DFT results

formula, symmetry, system, measured, method, remark, result
Ba2O6SnTi, "Fm-3m, #225", pressurized to 3 GPa, -, rigid-ion Morse (force field), -, atomic volume 13.2 A^3/atom
Mo3Pt, "P2/m, #10", -, Mo3Pt (Pm-3n): volume = 15.50 Å³/atom (diffraction), r2SCAN+SOC, -, atomic volume 15.5 A^3/atom
AlCuPt2, "P4/mmm, #123", -, -, r2SCAN+rVV10, -, density of states within about 0.2 eV of the Fermi energy 0.182 states/eV per atom; average Fermi velocity 6.594 10⁵ m/s; direction-averaged Drude plasma frequency 4.359 eV; intraband plasma frequency ω_p (E ∥ ab) 3.843 eV; c-axis unscreened plasma energy 5.241 eV; orientationally averaged ρλ figure of merit 20.11 10⁻¹⁶ Ω m²
CoGaMn2, "F-43m, #216", -, -, PBEsol+SOC, "doubtful: the run may have ended in a false, metastable or unconverged electronic or spin state", density of states within about 0.2 eV of the Fermi energy 1.218 states/eV per atom; highest spin magnetic moment among all atomic sites 3.100 Bohr magnetons; magnitude of the largest atomic orbital magnetic moment 0.060 Bohr magnetons
SSe2Zn3, "I-4m2, #119", +0.8% biaxial strain parallel to (001), -, PET-MAD-S 1.6+D3(BJ) (machine-learned potential), -, strain energy 0.706 meV/atom; ⟨σ_∥⟩ (tension positive) 0.660 GPa
Cu2GeMgTe4, "I-42m, #121", using the MgCu2SiTe4 cell parameters, -, DFT (PBEsol), doubtful: the gap is so narrow that the bands may be crossed or inverted, calculated bandgap 0.14 eV
AsHf4N2S, "P-6m2, #187", -, -, PET-OMat-S (machine-learned potential), -, atomic volume 14.9 A^3/atom
Cd2GeN4Si, "I-4, #82", -, -, DFT (PBEsol), -, directionally averaged hole effective mass (harmonic mean) 1.052 m0; polycrystalline shear modulus in the Voigt-Reuss-Hill approximation 80.30 GPa; Hill-averaged Young's modulus 208.7 GPa; maximum zone-centre vibrational frequency of the computational cell 831.7 1/cm; formation energy referenced to the I-42d phases of CdGeN2 and CdSiN2 3.864 meV/atom; ν_H 0.300
PtSSe, "C2/m, #12", -, -, DD-r2SCANH, -, calculated lowest direct band-gap energy E_dir 1.526 eV
GeK4Se2SnTe2, "Pm, #6", -, -, BLYP, -, electron effective mass m* 0.36 m0
MoTa2W2, "I4mm, #107", uniaxially strained by +3% along [100], -, HSE06 hybrid DFT, -, calculated bandgap 0.00 eV
GaPt2SbZr2, "I-42d, #122", "ε = +2.4% along [110], all other strain components zero", -, r2SCAN meta-GGA, -, average nearest-neighbour interatomic distance 2.693 Å; shortest bond length from Pt to its first coordination sphere 2.671 Å; longest Pt–neighbour distance in the first coordination sphere 2.825 Å